Simulation summary

linear response in r²SCAN gives Ga5Pt3Sc2 (Cmc21) an EPC constant λ calculated with r2SCAN of 0.57.

hybrid DFT (HSE06) predicts that ordered Ga0.25Al0.75N (Pm) has an atomic volume of 10.6 Å³/atom.

DFT (r2SCAN) predicts that the GaSb3Ti5 (11-20) surface (P63/mcm) has a surface energy σ of 1.42 J/m².

DFT (r2SCAN) predicts that the CsCl-type AuGd (211) surface has a surface energy σ of 1.05 J/m².

DFT (r2SCAN) predicts that Au5Cu6Si (Immm) has a spectral width of the hyperbolic region of 0.00 eV, a chroma C* of 9, a L* of 84, an a* value of 4, a b* of 8 and a smallest principal plasma frequency ħω_p of 5.28 eV.

r²SCAN, at 300 K with vibrations gives Co7NiSi16 (Fm-3m) a vibrationally corrected r²SCAN volume at 300 K of 12.68 Å³/atom.

full matrix elements in PBEsol, on HSE06's bands gives spinel Al2CdSe4 a mobility of electrons from a full-matrix-element calculation of 1100 cm²/(V s).

DFT (r2SCAN) predicts that MgRuO4 (P21/c) has an atomic volume of 10.7 Å³/atom.

strained cells' stresses (r²SCAN) gives CaIn2P2 (P63/mmc) a longitudinal elastic constant supplied to AMSET of 113 GPa.

DFT (r2SCAN) predicts that BaCeO6SrZr (P-1) has an a-axis lattice thermal conductivity at 300 K (r2SCAN, phonon BTE) of 1.71 W/m-K, a lattice thermal conductivity along the b axis at 300 K (BTE, r2SCAN) of 1.63 W/m-K, a κph ∥ c (300 K, BTE, r2SCAN) of 1.49 W/m-K, a thermal-conductivity-weighted median phonon mean free path at 300 K from r2SCAN BTE calculations of 10.5 nm, a r2SCAN-BTE orientationally averaged lattice thermal conductivity at 300 K in the isotopically pure limit of 1.61 W/m-K and a proportion of heat-carrying phonon scattering due to four-phonon interactions in an r2SCAN BTE calculation at 300 K of 23.0 %.

DFT (r2SCAN) gives Zn2SiSe4 (I-42m) a highest principal lattice thermal conductivity (LTC) at 300 K from an r2SCAN phonon BTE calculation of 9.81 W/m-K.

r²SCAN+U predicts that O8SrV3 (C2/c) (temperature: 300) has a Γ_4ph/Γ_total of heat-carrying phonons at 300 K (r2SCAN+U, BTE) of 9.0 % and a MFP above which phonons contribute half of κL at 300 K from the Boltzmann transport equation with r²SCAN+U of 19.0 nm.

Boltzmann equation in PET-MAD, on a structure that the potential relaxed and DFT didn't predicts that ZnO (F-43m) (temperature: 300) has a MLIP-BTE ⟨κ_lat⟩ at 300 K of 65.69 W/m-K, a largest principal value of the lattice thermal conductivity tensor at 300 K (machine learning interatomic potential, phonon BTE) of 65.69 W/m-K, a lattice contribution to the thermal conductivity at 300 K, minimized over direction (Boltzmann equation, ML interatomic potential) of 65.69 W/m-K, a ratio of maximum to minimum directional lattice thermal conductivity at 300 K from the Boltzmann transport equation with a machine learning interatomic potential of 1.00, an orientation-averaged phonon thermal conductivity at 300 K excluding phonon-isotope scattering (BTE with MLIP force constants) of 74.08 W/m-K and a mode-averaged relative phonon linewidth ⟨Γ/ω⟩ (MLFF + BTE, 300 K) of 0.62 %. As measured, ZnO (wurtzite, P63mc) has a thermal conductivity of 60 W/(m K) (300 K).

DFT (r2SCAN) gives CdK2O4Sn (C2) a bulk modulus B0 of 40 GPa.

r²SCAN+rVV10 gives Ce2ZnAs4 (P-4m2) a calculated band gap of 0.00 eV.

r²SCAN with the gap of HSE06, with independent particles gives Cu3NaTe2 (R-3m) a thin-film extinction coefficient (k) at λ = 193 nm of 2.25 and a film n at 193 nm of 1.93.

the Boltzmann equation for a metal (r²SCAN, scaled by Ziman's formula, with PBEsol's spin-orbit correction) gives Ti3WC4 (I4/mmm) a r2SCAN Ziman electron-phonon resistivity at 77 K, SOC-corrected where applicable of 3.76 μΩ-cm.

DFT (r2SCAN) predicts that skutterudite As3Co (Im-3) has an atomic volume of 17.2 Å³/atom. Experiment gives As3Co (Im-3) a volume of 17.26 Å³/atom (diffraction).

Boltzmann equation in r²SCAN predicts that O7Sn2Zn3 (Cmc21) has a wave-like tunneling fraction of the lattice thermal conductivity at 300 K from the Boltzmann transport equation with r2SCAN of 10.11 %, a highest-to-lowest directional ratio of lattice thermal conductivity κl at 300 K obtained by solving the BTE with r2SCAN force constants of 1.04, a lattice thermal conductivity along the least conductive direction at 300 K (BTE, r2SCAN) of 5.84 W/m-K, a mean phonon Γ/ω (r2SCAN, 300 K) of 2.1 % and a r²SCAN-calculated mean κph at 300 K of 5.99 W/m-K.

DFT-PBEsol gives the Cu2Si2Sr (102) surface (I4/mmm) a surface energy σ of 1.16 J/m².

DFT (r2SCAN) predicts that the Hf2O6Ti (110) surface (Pbcn) has a surface energy σ of 1.40 J/m².

DFT (r2SCAN) gives Sr2MgWO6 (I4/m) a high-frequency dielectric constant of 4.05, a frequency of the lowest Γ-point optical mode of 26 cm⁻¹ and a highest zone-centre vibrational frequency including the LO shift of 853 cm⁻¹.

anisotropic Eliashberg theory in r²SCAN gives AsPdSe (P213) a r2SCAN superconducting critical temperature from the anisotropic Eliashberg equations with any spin–orbit coupling (SOC) correction applied of 1.6 K.

DFT (r2SCAN) gives In2TeS4 (C2/m) a D_calc of 4.38 g/cm3 and a ΔE vs. competing phases of 72 meV/atom.

hybrid DFT (HSE06) predicts that MgCd7O8 (Fm-3m) has a D_calc of 7.72 g/cm3 and a ΔE vs. competing phases of 37 meV/atom.

DFT (r2SCAN) predicts that the Rh2SiY (10-12) surface (P63/mmc) has a work function φ of 3.67 eV.

Boltzmann equation in r²SCAN+rVV10 gives wurtz-stannite CdCu2Se4Si a wave-like tunneling fraction of the lattice thermal conductivity at 300 K from the Boltzmann transport equation with r2SCAN of 4.00 %, a highest-to-lowest directional ratio of lattice thermal conductivity κl at 300 K obtained by solving the BTE with r2SCAN force constants of 1.46, a lattice thermal conductivity along the least conductive direction at 300 K (BTE, r2SCAN) of 2.14 W/m-K, an average phonon broadening relative to mode frequency at 300 K from the BTE with the r2SCAN functional of 3.10 % and an isotropic average of the lattice thermal conductivity tensor at 300 K (Boltzmann transport, r2SCAN meta-GGA) of 2.77 W/m-K.

r²SCAN, with independent particles predicts that BNiRh (Pnma) has a thin-film extinction coefficient (k) at λ = 365 nm of 2.38 and a film n at 365 nm of 2.72.

r²SCAN, from the optical spectrum predicts that Zr3CdO (Pm-3m) has an intraband plasma frequency of 3.26 eV.

hybrid DFT (HSE06) gives AsGd3O7 (Pnma) a calculated band gap of 4.54 eV.

DFT (r2SCAN) gives Al3Ni4Ta (R-3m) a second-highest principal plasma energy divided by the highest of 1, an integrated solar absorptance A_sol of an optically flat surface of 46 %, a daylight transmittance at a film thickness of 10 nm of 28 %, a plasmonic quality factor −ε1/ε2 at 633 nm of 0.00, a R(633 nm) of 50 % and a ΔR between polarizations at 633 nm of 1 points.

DD-RSH-CAM with spin-orbit coupling gives InAl2N3 (Cmc21) a calculated Eg^dir − Eg (DD-RSH-CAM) of 0.00 eV.